Simulation summary

DFT-r2SCAN predicts that Ba2SrS3 (P-3m1) has an atomic volume of 31.2 Å³ per atom.
DFT-r2SCAN predicts that Mg3ZnCd (Imm2) has an atomic volume of 20.8 Å³ per atom.
PET-MAD-S 1.6 (machine-learned potential) predicts that SnGe5Si2 (R3m) has an atomic volume of 23.7 Å³ per atom.
DFT-r2SCAN predicts that ReFe2In (Fm-3m) (remark: doubtful) has an atomic volume of 14.5 Å³ per atom.
r2SCAN+rVV10 gives GaBNAs (P-6m2) (at 1 GPa) an atomic volume of 15.6 Å³ per atom.
PET-OMat-S+D3(BJ) (machine-learned potential) gives Rb4Na2AsP (P-6m2) an atomic volume of 34.0 Å³ per atom.
DFT-HSE06 predicts that Ag2MnSnS4 (I-42m) has an atomic volume of 20.7 Å³ per atom.
SevenNet-l3i5 (machine-learned potential) gives Cu3P (Pm-3m) an atomic volume of 20.7 Å³ per atom. Experimentally, Cu3P (P63cm) has a volume of 12.61 Å³/atom (diffraction).
DFT-r2SCAN predicts that In2NAs (P3m1) has an atomic volume of 21.5 Å³ per atom.
PET-OMat-S+D3(BJ) (machine-learned potential) gives Na2CuRhCl6 (R3) (remark: doubtful: it relaxed to a cell whose proportions differ from the given one's by over 8%) an atomic volume of 21.7 Å³ per atom.
TM predicts that BeZn3Te4 (P-43m) has an atomic volume of 26.2 Å³ per atom.
DFT-PBEsol gives CaScS2 (R-3m) an atomic volume of 19.2 Å³ per atom.